DFT results

SevenNet-0 (machine-learned potential) predicts that Sn2GeSi [Pmm2] (-1.5% uniaxial strain along [100]) (remark: doubtful: it relaxed to a cell whose proportions differ from the given one's by over 8%) has an average volume per atom of 28 Å3/atom.
DFT-PBEsol gives orthorhombic Ti₂NbHfO₈ [Cmm2, #35] (under uniaxial strain of -1% in the [100] direction) an average volume per atom of 11 Å3/atom.
DFT-PBEsol gives rhombohedral SnPdCuAg [R3m, #160] (at 9 gigapascals) an average volume per atom of 15 Å3/atom.
PET-OMat-S (machine-learned potential) predicts that cubic AgNiCu₂ [F4̄3m, #216] (at 10 gigapascals) has an average volume per atom of 12 Å3/atom.
As measured, unstrained Ba2ZnSb2 (Ibam) has a volume of 35.37 Å³/atom (200 K, diffraction). DFT-PBEsol gives Ba2ZnSb2 [Ibam] (-1% biaxial strain in the (001) plane) an average volume per atom of 34 Å3/atom.
PET-MAD-S 1.6 (machine-learned potential) predicts that GeSi2 [P-3m1] has an average volume per atom of 21 Å3/atom.
In the lab, unstrained AuAl2 (Fm-3m) shows a volume of 18.00 Å³/atom (diffraction). DFT-PBEsol predicts that purple plague (AuAl₂) (under uniaxial strain of +1.5% in the [001] direction) has an average volume per atom of 18 Å3/atom.
Experiment gives OsSi (P213) a volume of 13.22 Å³/atom (diffraction). DFT-PBEsol predicts that hexagonal osmium monosilicide [P6₃/mmc, #194] (NiAs-type before relaxation) has an average volume per atom of 14 Å3/atom.
MACE-MPA-0 (machine-learned potential) gives orthorhombic TiGeO₄ [Cmmm, #65] an average volume per atom of 10 Å3/atom.
PET-OMat-S (machine-learned potential) predicts that FeSi-type RuSi [P213] has an average volume per atom of 13 Å3/atom.
SevenNet-l3i5 (machine-learned potential) gives trigonal ordered HgS₀.₅Se₀.₅ [P3m1, #156] an average volume per atom of 29 Å3/atom.
DFT-PBE predicts that InAlSb2 [P-4m2] (at 4 GPa) has an average volume per atom of 31 Å3/atom.
GFN1-xTB (tight binding) predicts that orthorhombic ordered W₀.₅Mo₀.₅Se₂ [Pmmn, #59] has an average volume per atom of 19 Å3/atom.
PET-MAD-S 1.6+D3(BJ) (machine-learned potential) gives Ga5P2As2Sb [R3m] (-2.4% biaxial strain in the (10-10) plane) an average volume per atom of 22 Å3/atom.
DFT-PBEsol gives beta-Ge3N4 [P63/m] an average volume per atom of 12 Å3/atom.
In experiments on Ta5Si3 (I4/mcm), the volume is 15.44 Å³/atom (diffraction). SevenNet-l3i5 (machine-learned potential) predicts that hexagonal Ta5Si3 [P63/mcm] has an average volume per atom of 16 Å3/atom.
DFT-PBEsol gives monoclinic AlGa₃In₂P₆ [Cm, #8] (+0.8% biaxial strain parallel to (100)) an average volume per atom of 22 Å3/atom.
GFN1-xTB (tight binding) gives orthorhombic AlB₃As₄ [Pmm2, #25] (at 1.5 gigapascals) an average volume per atom of 17 Å3/atom.
MACE-MPA-0 (machine-learned potential) predicts that monoclinic BST50 [Cm, #8] (+3% biaxial strain parallel to (001)) has an average volume per atom of 13 Å3/atom.
Measurements on GeO2 (P3121) find a volume of 13.54 Å³/atom (298 K, diffraction). DFT-PBEsol predicts that α-quartz germanium dioxide [P3₁21, #152] has an average volume per atom of 14 Å3/atom.
SevenNet-l3i5 (machine-learned potential) gives orthorhombic Sn₈AuCo [C222, #21] an average volume per atom of 25 Å3/atom.
PET-OMat-S (machine-learned potential) gives CdZn [P-6m2] an average volume per atom of 19 Å3/atom.
rSCAN predicts that Fe2Sb [P4/nmm] (remark: not the ground state) has an average volume per atom of 16 Å3/atom.
As measured, Ge (Fd-3m) has a volume of 22.64 Å³/atom (298 K, diffraction). SCAN predicts that simple cubic germanium [Pm3̄m, #221] has an average volume per atom of 19 Å3/atom.